[DFT (r2SCAN)] Mn₅Fe₂H₁₃ in R3m: formation energy = 0.0 eV per atom
[r2SCAN+rVV10] PbSn₂GeTe₄ in Cm: formation energy = -0.3 eV per atom
[hybrid DFT (HSE06)] scheelite-type strontium molybdate: formation energy = -2.6 eV per atom; vs experimental value: formation enthalpy = -1549 kJ/mol (298 K, Kubaschewski's thermochemical tables)
[DFT (r2SCAN)] TlSbO₂ in C2/c: formation energy = -1.2 eV per atom
[DFT (r2SCAN)] ordered PbHf₀.₇₅Ti₀.₂₅O₃ in Pc: formation energy = -2.7 eV per atom
[DFT (r2SCAN)] CaY₄As₄Te in I4/m: formation energy = -1.8 eV per atom
[DFT (r2SCAN)] BaAl₂Ge₂ in I4/mmm: formation energy = -0.5 eV per atom
[DFT (r2SCAN)] BeAl2Ta2O9 in Cc: formation energy = -3.1 eV per atom
[r2SCAN+U] ordered Ba₀.₂₅Sr₀.₇₅MnO₃ in R3̄m: formation energy = -2.5 eV per atom
[r2SCAN+rVV10] BaPrAuS₃ in Cmcm: formation energy = -1.8 eV per atom
[DFT-PBEsol] W₂Mo₅Tc₄RuAl₂ in P4/mmm: formation energy = -0.2 eV per atom
[r2SCAN+U] Cu₁₃Mg₆Co₃RhSb₃O₂₆ in C2: formation energy = -1.5 eV per atom
[DFT (r2SCAN)] SrGa₂Al₃TaO₁₁ in P6₃mc: formation energy = -3.0 eV per atom
[DFT (r2SCAN)] SrCa₂PbSe₃S in P4/mmm: formation energy = -1.9 eV per atom
[r2SCANh] MgW2O7 in P21/m: formation energy = -2.4 eV per atom
[DFT (r2SCAN)] Ti10Ta5C12 in R3: formation energy = -0.9 eV per atom
[DFT (r2SCAN)] Sc₃Re₂GeB₂ in I4cm: formation energy = -0.4 eV per atom
[r2SCAN+U] Be₁₉CrO₂₀ in P3̄m1: formation energy = -3.0 eV per atom
[DFT (r2SCAN)] MgMoAl2B8 in P6/mmm: formation energy = -0.2 eV per atom
[DFT (r2SCAN)] CaLaAgSeS2 in Pnma: formation energy = -1.8 eV per atom
[DFT (r2SCAN)] stannite copper zinc germanium selenide in I4̄2m: formation energy = -0.4 eV per atom
[r2SCAN+rVV10] CsK₂TaTe₄ in Pnma: formation energy = -1.0 eV per atom
[DFT (r2SCAN)] Al₂Ti₂SiO₉ in C2/c: formation energy = -3.2 eV per atom
[r2SCAN+U] AlCrV₂O₈ in P1̄: formation energy = -2.6 eV per atom
[r2SCAN+rVV10] Ca3GeSe4 in P4/mmm: formation energy = -1.8 eV per atom
[DFT (r2SCAN)] GeSi₂O₆ in P2₁2₁2₁: formation energy = -2.6 eV per atom
[DFT (r2SCAN)] CaDy3CrMn3B16 in Pm: formation energy = -0.6 eV per atom
[DFT (r2SCAN)] NaBa3Pd3Si20 in Pm-3n: formation energy = -0.3 eV per atom
[DFT (r2SCAN)] MgGa₁₂O₁₉ in R3̄: formation energy = -2.1 eV per atom
[r2SCAN+rVV10] schafarzikite-type MgSb₂O₄: formation energy = -2.0 eV per atom
[HSEsol] LaSbSiO₆ in P6̄c2: formation energy = -2.7 eV per atom
[DFT-PBEsol] Nb₂BSe in P6₃/mmc: formation energy = -0.8 eV per atom